Calculated properties

1. TiGaSi (space group Cmcm), uniaxially strained by +0.8% along [010]: DFT (PBEsol) (remark: without LO-TO splitting) highest phonon wavenumber at q = 0 (without LO–TO splitting) 400 cm-1
2. LaAg₂Al₂ (space group I4/mmm), uniaxially strained by +3% along [110]: MACE-MPA-0 (machine-learned potential) (remark: without LO-TO splitting) highest phonon wavenumber at q = 0 (without LO–TO splitting) 302 cm-1
3. Na₂H₂ClF₃ (space group Pm), biaxially strained by +1.5% in the (001) plane: DFT (PBEsol) (remark: without LO-TO splitting) highest phonon wavenumber at q = 0 (without LO–TO splitting) 2069 cm-1
4. Mg₄HgZnTe₆ (space group P3m1): hybrid DFT (HSE06) (remark: without LO-TO splitting) highest phonon wavenumber at q = 0 (without LO–TO splitting) 280 cm-1
5. AuAgCl₆ (space group R3̄), biaxially strained by -1.5% in the (0001) plane: N12 (remark: without LO-TO splitting) highest phonon wavenumber at q = 0 (without LO–TO splitting) 298 cm-1
6. PtPd₂Si₄ (space group R3̄m), P = 3 GPa: DFT (r2SCAN) (remark: without LO-TO splitting) highest phonon wavenumber at q = 0 (without LO–TO splitting) 350 cm-1
7. D019 WCo₃ (space group P6₃/mmc), biaxially strained by -1.5% in the (101̄0) plane: CHGNet 0.3.0 (machine-learned potential) (remark: without LO-TO splitting) highest phonon wavenumber at q = 0 (without LO–TO splitting) 205 cm-1
8. S (space group P3221), +1.5% uniaxial strain along [0001]: r2SCAN+D3(BJ) (remark: without LO-TO splitting) highest phonon wavenumber at q = 0 (without LO–TO splitting) 503 cm-1 [measured: unstrained S (Fddd): highest zone-centre phonon = 477 cm⁻¹ (the highest of the modes with A_g symmetry, below 20 K, by vibrational spectroscopy)]
9. BaSrCdAs₂ (space group Cmc2₁), in the unit cell of BaSrMgAs₂: DFT (PBEsol) (remark: without LO-TO splitting) highest phonon wavenumber at q = 0 (without LO–TO splitting) 175 cm-1
10. Cd₂Hg₃Te₅ (space group I4̄m2): Stillinger-Weber (force field) (remark: without LO-TO splitting) highest phonon wavenumber at q = 0 (without LO–TO splitting) 193 cm-1
11. Hg₂InAlI₄ (space group P1): DFT (PBEsol) (remark: without LO-TO splitting) highest phonon wavenumber at q = 0 (without LO–TO splitting) 335 cm-1
12. BeZn4Se4Te (space group Imm2): DFT (r2SCAN) (remark: without LO-TO splitting) highest phonon wavenumber at q = 0 (without LO–TO splitting) 489 cm-1
13. CaMgAgY (space group F4̄3m): DFT (PBEsol) (remark: without LO-TO splitting) highest phonon wavenumber at q = 0 (without LO–TO splitting) 227 cm-1
14. BaS₂ (barium disulfide) (space group Immm): DFT (PBEsol) (remark: without LO-TO splitting) highest phonon wavenumber at q = 0 (without LO–TO splitting) 469 cm-1 [measured: BaS2 (C2/c): highest zone-centre phonon = 474 cm⁻¹ (nanostructure, Raman)]
15. GaAl₃PBi₃ (space group Cm): DFT (r2SCAN) (remark: without LO-TO splitting) highest phonon wavenumber at q = 0 (without LO–TO splitting) 397 cm-1
16. Ti3Mn (space group Immm), at 1.5 GPa: hybrid DFT (HSE06) (remark: without LO-TO splitting) highest phonon wavenumber at q = 0 (without LO–TO splitting) 304 cm-1
17. ZrTiZn (space group I4mm): hybrid DFT (HSE06) (remark: without LO-TO splitting) highest phonon wavenumber at q = 0 (without LO–TO splitting) 261 cm-1
18. SrBe₂PAs (space group I4mm): DFT (r2SCAN) (remark: without LO-TO splitting) highest phonon wavenumber at q = 0 (without LO–TO splitting) 558 cm-1
19. Ra₂AuInO₄ (space group P4/mmm), +1.5% (110) biaxial strain, out-of-plane dimension fixed: DFT (PBEsol) (remark: without LO-TO splitting) highest phonon wavenumber at q = 0 (without LO–TO splitting) 602 cm-1
20. PtCd₃ (space group C2/m): DFT (PBEsol) (remark: without LO-TO splitting) highest phonon wavenumber at q = 0 (without LO–TO splitting) 166 cm-1
21. ZnO (zinc monoxide) (space group P3m1): DFT (PBEsol) (remark: without LO-TO splitting) highest phonon wavenumber at q = 0 (without LO–TO splitting) 539 cm-1 [measured: ZnO (P63mc): highest zone-centre phonon = 552 cm⁻¹ (the silent B1 mode, at 10 K, by inelastic neutron scattering, on a single crystal)]
22. Al5P4As (space group I-4m2): DFT (r2SCAN) (remark: without LO-TO splitting) highest phonon wavenumber at q = 0 (without LO–TO splitting) 479 cm-1
23. RbSrCO₃F (space group P6̄m2): DFT (PBEsol) (remark: without LO-TO splitting) highest phonon wavenumber at q = 0 (without LO–TO splitting) 1434 cm-1
24. Pb₂ZrNbO₆ (space group R3m): DFT (PBEsol) (remark: without LO-TO splitting) highest phonon wavenumber at q = 0 (without LO–TO splitting) 764 cm-1